## SnPtO4(100) surface (No. 65), d_slab = 13.1 Å
DFT (r2SCAN) results
theoretical min. direct gap: 0.186 eV

## H2CuFe2As2O10 (No. 2), neutral interstitial Cu (Cu_i), 34-atom supercell
DFT-PBEsol results
remark: not the ground state; doubtful
total magnetic moment per cell: 19 Bohr magnetons
maximum local spin moment: 3.800 Bohr magnetons

## Ti6Ga2C (P-62m), neutral C-on-Ga antisite, 27-atom cell
hybrid DFT (HSE06) results
electronic density of states near the Fermi level (within about 0.4 eV): 0.515 states/eV per atom

## ordered Cd0.4Hg0.6Se0.4Te0.1S0.5 (No. 6)
DFT-PBEsol results
mean Te–neighbor distance (4 nearest neighbors): 2.770 Å
mean S–neighbor distance (4 nearest neighbors): 2.562 Å

## MnFe7Pt3Ni3 (No. 99), Fe-site Zn (Zn_Fe) (site 6 of 7), Zn doping level: 14.3%
BLYP results
electronic density of states near the Fermi level (within about 0.4 eV): 0.934 states/eV per atom
spin polarization near the Fermi level: -34.83 %
total magnetic moment per cell: 21.66 Bohr magnetons
maximum local spin moment: 2.899 Bohr magnetons

## β-sodium metagallate(010) surface, d_slab = 3.6 Å
HSE03 results
VBM depth below vacuum: 6.23 eV

## Cd2GeAs4 (Pnma)
DFT (r2SCAN) results
E_form: -0.15 eV per atom

## In2SnBr2I2 (No. 12)
hybrid DFT (HSE06) results
theoretical VBM–CBM gap: 2.01 eV

## La2Pt3HfGe4 (P-4m2)
DFT (LDA) results
remark: doubtful: it includes the strain energy of another functional's geometry
E_form: -0.95 eV per atom

## B1 indium mononitride, In-site Fe (Fe_In), on 1 of 16 sublattice sites
DFT (r2SCAN) results
lattice constant a: 4.641 Å
⟨d⟩ from the doped site to its 6 NNs: 2.253 Å
ΔV_atom/V_atom: -1.323 %

## Co6BSn2 (No. 225)
SevenNet-0 (machine-learned potential) results
volume: 12.1 Å^3/atom

## Ba2CdTeO6 (No. 148), neutral O-site vacancy (V_O), 30-atom supercell
GAM results
theoretical max. energy gap near EF: 0.710 eV
theoretical energy of the lowest unoccupied state relative to the highest occupied state: 0.710 eV
expt.: undoped Ba2CdTeO6 (I4/m): band gap 3.3 eV (powder, diffuse reflectance)

## Li2CrO2F (P-3m1), neutral O interstitial, 24-atom cell
PBEsol+DMFT results
remark: not the ground state
largest paramagnetic-state d-shell local moment at long times: 2.890 Bohr magnetons
largest instantaneous d-shell magnetic moment: 3.035 Bohr magnetons

## In4B4P2Sb3As3 (No. 42)
DFT (r2SCAN) results
mean As–neighbor distance (2 nearest neighbors): 2.211 Å

## HfAs (No. 160), neutral Hf-site vacancy (V_Hf) (site 1 of 2), 28-atom supercell
WC results
electronic density of states near the Fermi level (within about 0.4 eV): 0.397 states/eV per atom

## SnTeS4 (C2/m), sheet, 1 layer
r²SCAN+D3(BJ)-ATM+SOC results
theoretical VBM–CBM gap: 0.98 eV